Calculated properties

When YLuO3 (11-20) (P63/mmc) (7.3 Å thick film) is calculated with GGA-PBEsol, the ionization energy is 4.46 eV.
When the (001) surface of Li4NH (I41/a) (9.8 Å film) is calculated with r²SCAN, the ionization energy is 2.42 eV.
When HgSnN2 (11-20) (R3m) (7.1 Å thick film) is calculated with GGA-PBE, the ionization energy is 5.18 eV.
We ran HSE06@PBE on ordered Ga0.5Al0.5P (11-20) (R3m) (7.8 Å thick film) and found that its ionization energy is 6.04 eV.
As measured, the (110) surface of CdTe (F-43m) has an ionisation energy of 5.8 eV ((110) face). When sphalerite-type CdTe (110) (11.7 Å thick film) is calculated with GGA-PBE, the ionization energy is 5.27 eV.
We ran PW91 on the (110) surface of HfNiSi (F-43m) (4.0 Å film) and found that its ionization energy is 3.59 eV.
When a two-dimensional crystal of SnGeBi4Te8 (Cm) (1 ML) is calculated with rev-vdW-DF2 (remark: doubtful), the ionization energy is 5.33 eV.
When the (11-20) surface of HgZnSe2 (P3m1) (4.1 Å film) is calculated with LDA, the ionization energy is 6.06 eV.
When InGaBAs3 (11-20) (P3m1) (3.9 Å thick film) is calculated with GGA-PBEsol, the ionization energy is 5.41 eV.
When a two-dimensional crystal of ordered GeS0.5Se0.5 is calculated with GGA-PBEsol, the ionization energy is 4.81 eV.
When SrCrO4 (001) (P21/c) (6.9 Å thick film) is calculated with GGA-PBEsol (remark: doubtful), the ionization energy is 7.41 eV.
When θ-Al2O3 (001) (10.9 Å thick film) is calculated with HSE, the ionization energy is 7.77 eV.
When ordered Cd0.5Zn0.5S (11-20) (R3m) (7.9 Å thick film) is calculated with HSE, the ionization energy is 6.78 eV.
Measurements on SnO (P4/nmm) find an ionisation energy of 4.65 eV (film, p-type, measured in air, photoelectron spectroscopy in air). When a two-dimensional crystal of SnO (Pmn21) (4-layer stack) is calculated with PBEsol+D3(BJ), the ionization energy is 4.85 eV.
We ran HSE03 on a two-dimensional crystal of Bi2OS2 and found that its ionization energy is 5.25 eV.
We ran LDA on a two-dimensional crystal of ordered W0.5Mo0.5S2 (Pm) (1 ML) and found that its ionization energy is 6.05 eV.
Experimentally, CsCl (Pm-3m) has an ionisation energy of 7.71 eV (photoelectric threshold). We ran TPSS on α-CsCl (110) (11.5 Å thick film) and found that its ionization energy is 5.47 eV.
We ran GGA-PBE on the (11-20) surface of MgTiNi2Bi2 (R3m) (4.3 Å film) and found that its ionization energy is 3.88 eV.
We ran r²SCAN on SnSi2Ge3 (11-20) (P3m1) (6.1 Å film with H-terminated surfaces) and found that its ionization energy is 4.83 eV.
When a two-dimensional crystal of CaBiS2F is calculated with PBE+D3(BJ), the ionization energy is 4.97 eV.
We ran r2SCAN+D4 on hexagonal LaCl3 (0001) (4.3 Å thick film) and found that its ionization energy is 8.66 eV.
When rock-salt YN (110) (Fm-3m) (8.6 Å thick film) is calculated with HSE, the ionization energy is 3.03 eV.
When T2-MgAl2C2 (10-11) (7.9 Å thick film) is calculated with HSE06@PBE, the ionization energy is 4.06 eV.
We ran GGA-PBE on N-phase NaNbO3 (11-20) (5.5 Å thick film) and found that its ionization energy is 5.53 eV.
When the (100) surface of ZrOSe (P4/nmm) (5.5 Å film) is calculated with GGA-PBE, the ionization energy is 4.84 eV.
We ran GGA-PBEsol on Li2PdO2 (010) (Immm) (3.8 Å thick film) and found that its ionization energy is 3.77 eV.
We ran r²SCAN on LiNbO3 (001) (C2/c) (14.7 Å thick film) and found that its ionization energy is 6.46 eV.
When a two-dimensional crystal of GeSb2Te4 (R3m) (1 ML) is calculated with HSE (remark: doubtful), the ionization energy is 4.79 eV.
We ran RPBE on CdHgSTe (11-20) (P3m1) (8.7 Å thick film) and found that its ionization energy is 5.24 eV.
We ran GGA-PBEsol on the (0001) surface of SiSn (P-6m2) (7.0 Å film, hydrogen-capped) and found that its ionization energy is 4.49 eV.
When the (11-20) surface of GaBAsSb (R3m) (7.6 Å film) is calculated with PBE+D3(BJ), the ionization energy is 4.82 eV.
When a two-dimensional crystal of Sb2Se2Te (biaxial strain ε_∥ = +1.5%) is calculated with GGA-PBE (remark: doubtful), the ionization energy is 5.11 eV.